Simulation summary

Within optB88-vdW, a film with its surfaces parallel to the (110) planes of CaLa (t_film ≈ 10 Å, surface ∥ parent {100}_cubic, outermost Ca → Li) is found to have a calculated energy gap of 0.00 eV. ZrMoGe [Pnma] was studied in HSE, where its calculated energy gap equals 0.00 eV. ErCu2Si2 [I4/mmm] was studied in r²SCAN, where its calculated energy gap equals 0.00 eV. O′3-type Na3SbCo2O6(010) surface (slab thickness = 9.1 Å) was studied in BLYP, where its calculated energy gap equals 0.00 eV. Within HSE, BiAsS3(001) surface [Pnma] (slab thickness = 19.5 Å) is found to have a calculated energy gap of 1.52 eV. Within HSE, a film with its surfaces parallel to the (11-20) planes of NbRuCo (approximately 8 Å thick, with Cu on the outermost Co sites) is found to have a calculated energy gap of 0.00 eV. Within GGA-PBEsol, Na4CdAs2(11-20) surface [R-3m] (slab thickness = 5.1 Å) is found to have a calculated energy gap of 0.65 eV. LuAu3(100) surface [Pmmn] (slab thickness = 4.9 Å) was studied in HISS+SOC, where its calculated energy gap equals 0.00 eV. An ultrathin sheet of Ti2MnTe6 [C2/m] (N = 2 layers) was studied in LDA, where its calculated energy gap equals 0.00 eV. B2NP(100) surface [P-4m2] (slab thickness = 7.2 Å) was studied in HISS, where its calculated energy gap equals 1.39 eV. Within r²SCAN+SOC, BaCuBi(110) surface [I41md] (slab thickness = 10.0 Å) is found to have a calculated energy gap of 0.37 eV. BaAu [Pnma] was studied in r²SCAN, where its calculated energy gap equals 0.00 eV. CsTiTe2(001) surface [C2/c] (slab thickness = 8.8 Å) was studied in GGA-PBEsol, where its calculated energy gap equals 0.29 eV. Within HSEsol, AgCuAu2Sn2(010) surface [Cmme] (slab thickness = 6.6 Å) is found to have a calculated energy gap of 0.00 eV. Measurements on YCuOSe (P4/nmm) find a band gap of 2.58 eV (tetragonal layered LaCuOS-type, powder, diffuse reflectance). YCuOSe [P4/nmm] was studied in r²SCAN+rVV10, where its calculated energy gap equals 1.69 eV. The (001) surface of Na2TiO3 [C2/c] (5.0 Å film) was studied in GGA-PBEsol, where its calculated energy gap equals 3.47 eV.